Computed values

| crystal | symmetry | case | method | result | measured |
|---|---|---|---|---|---|
| SrMg2Pb | P4/mmm | - | rSCAN | electronic density of states near the Fermi level (within about 0.2 eV) 0.491 states/eV per atom; ⟨v<sub>F</sub>⟩ 6.760 10⁵ m/s | - |
| ordered Hg<sub>0.5</sub>Mg<sub>0.5</sub>S | P6<sub>3</sub>mc | - | DFT (PBEsol) | ΔH<sub>f</sub> -0.8 eV per atom | - |
| Al<sub>2</sub>GaLuO<sub>6</sub> | R3 | - | DFT (PBE) | low-frequency dielectric constant 14 | - |
| B2 RbBr | - | +0.75% axial strain in the [110] direction | DFT (PBE) | V/N 37 Å³/atom | unstrained RbBr (Fm-3m): volume = 40.65 Å³/atom (diffraction) |